RPBE run on tetragonal KN₃ finished: optical dielectric constant = 2.30; vs experimental value: electronic permittivity = 2.3
r²SCAN0 run on zinc-blende BeTe finished: optical dielectric constant = 6.49; vs experimental value: electronic permittivity = 7 (zinc blende, 298 K, infrared reflection)
DFT (r2SCAN) run on CdSb [Pbca], cell and ions relaxed in r2SCAN+rVV10 finished: optical dielectric constant = 20.4
hybrid DFT (HSE06) run on CdCl2-type NiI2 [R-3m], on the r2SCAN+D4 structure (remark: on the structure from r²SCAN+D4) finished: optical dielectric constant = 5.51
PBE+D3 run on spinel CdCr₂O₄ [Fd3̄m] finished: optical dielectric constant = 6.15; vs experimental value: electronic permittivity = 4.6 (cubic spinel, single crystal, infrared reflectivity fit)
r²SCANh run on hexagonal ZnS finished: optical dielectric constant = 5.15; vs experimental value: ZnS (phase not stated): electronic permittivity = 5.2
DFT (LDA) run on Li₃BO₃ [P2₁/c] finished: optical dielectric constant = 2.72
hybrid DFT (HSE06) run on thortveitite-type Mn₂P₂O₇, cell and ions relaxed in r2SCAN+rVV10 (remark: on the structure from r²SCAN+rVV10) finished: optical dielectric constant = 2.92
r²SCANh run on beta-PbF₂ finished: optical dielectric constant = 3.07; vs experimental value: electronic permittivity = 2.9 (fluorite, approximate value)
r²SCAN+rVV10 run on stibnite Sb2S3 [Pnma] finished: optical dielectric constant = 11.2; vs experimental value: electronic permittivity = 7.2 (orthorhombic, in the basal plane)
RPBE run on wakefieldite (YVO₄) finished: optical dielectric constant = 4.14
RPBE run on orthorhombic CaTa₂O₆ finished: optical dielectric constant = 4.82
DFT-PBEsol run on Li2TiGeO5 [P4/nmm], on the r2SCAN structure (remark: on the structure from r²SCAN) finished: optical dielectric constant = 3.75
r²SCAN0 run on Bi12GeO20 [I23] finished: optical dielectric constant = 5.04
DFT (LDA) run on Ag₆Mo₁₀O₃₃ [P1̄] (remark: it relaxed far from the starting structure) finished: optical dielectric constant = 6.25
r²SCAN0 run on tetragonal BaO₂ [I4/mmm] finished: optical dielectric constant = 3.12